NaCl-type YP
functional: DFT-LDA
density of states within about 0.2 eV of the Fermi level: 0.120 states/eV per atom
shear modulus (Hill average): 65.34 GPa
Young's modulus (Hill average): 160.4 GPa
elastic constant C11: 238.6 GPa
elastic constant C12: 27.72 GPa
elastic constant C44: 46.95 GPa

Ni3Sn4 in #12
functional: r2SCAN meta-GGA
volume: 17.8 Å³ per atom
observed: volume = 17.86 Å³/atom (diffraction)

MgLa3N in #47
functional: HSE06 hybrid DFT
density of states within about 0.2 eV of the Fermi level: 0.800 states/eV per atom
shear modulus (Hill average): 25.17 GPa
Young's modulus (Hill average): 62.90 GPa
Poisson's ratio (Hill average): 0.249
longitudinal speed of sound in a polycrystal: 3.765 km/s
transverse speed of sound in a polycrystal: 2.175 km/s

WMo3P6Sb2 in #8
functional: SevenNet-l3i5 (machine-learned potential)
energy of formation: -0.36 eV per atom

Rh5Pt4 in I4/mmm
functional: r2SCAN meta-GGA
lattice constant a: 8.209 Å
lattice constant c: 3.863 Å
density: 16.52 g/cm³
mean distance to the nearest neighbour: 2.703 Å

CaPbSn2O6 in Pmm2, at 12 GPa
functional: DFT (PBEsol)
volume: 12.5 Å³ per atom

BaGa4O7 in #31, +1% biaxial strain in the (001) plane
functional: DD-r²SCANH
calculated smallest direct gap: 6.123 eV

Sn3CuAu2 in #167
functional: MS2
density of states within about 0.4 eV of the Fermi level: 0.350 states/eV per atom

Na2AgTlF6 in R3, -2% biaxial strain in the (11-20) plane
functional: DFT-LDA
mean electron mass: 0.57 electron masses

Sr2TaNbN2O4 in #79
functional: HSE06 hybrid DFT
calculated band gap: 2.76 eV

ZnSeO4 in #88
functional: HSE06 hybrid DFT
calculated band gap: 4.31 eV

CaPb2 in #166
functional: r2SCAN meta-GGA
density of states within about 0.2 eV of the Fermi level: 0.169 states/eV per atom
mean Fermi velocity: 4.659 10⁵ m/s

C6F4Cl2 in P21/c
functional: DD-r²SCANH
calculated band gap: 6.91 eV

Zn2SnSiO6 in R3
functional: DFT-LDA
calculated smallest direct gap: 2.204 eV

SrS in #221, at 4.5 GPa
functional: v2-sregTM
hole mass (harmonic mean over directions): 0.423 m_e

WSe2 in P-6m2, at 4 GPa
functional: GFN1-xTB (tight binding)
volume: 19.3 Å³ per atom
observed: WSe2 (P63/mmc) at ambient pressure: volume = 20.15 Å³/atom (diffraction)

PuCoC2 in Amm2, +0.75% biaxial strain in the (001) plane
functional: PBEsol+SOC
net moment: 1.07 μB per atom

awaruite (Ni3Fe)
functional: DFT (PBEsol)
net moment: 1.16 μB per atom
observed: saturation moment per atom = 1.2 μB (Cu3Au type, ordered, approximate)

Co3PtNi2 in #141, +2.4% biaxial strain in the (001) plane
functional: r2SCAN meta-GGA
density of states within about 0.4 eV of the Fermi level: 0.809 states/eV per atom
spin polarisation near the Fermi level: -68.63 %
largest spin moment on one atom: 2.004 μB

Cs2MgGeS4 in #121
functional: BLYP+D3
bulk modulus: 21 GPa

Mn4Se3S in #215
functional: PBEsol+SOC
remark: not the ground state
calculated band gap: 0.00 eV

Mg2Au2AsSb in #156
functional: r2SCAN meta-GGA
remark: doubtful: it includes the strain energy of another functional's geometry
energy of formation: -0.37 eV per atom

ZnSiO3 in Cmcm
functional: r2SCAN meta-GGA
calculated smallest direct gap: 3.986 eV

BaP2O4H4 in #68, -0.5% uniaxial strain along [001]
functional: r²SCAN+D3(BJ)
mean electron mass: 0.72 electron masses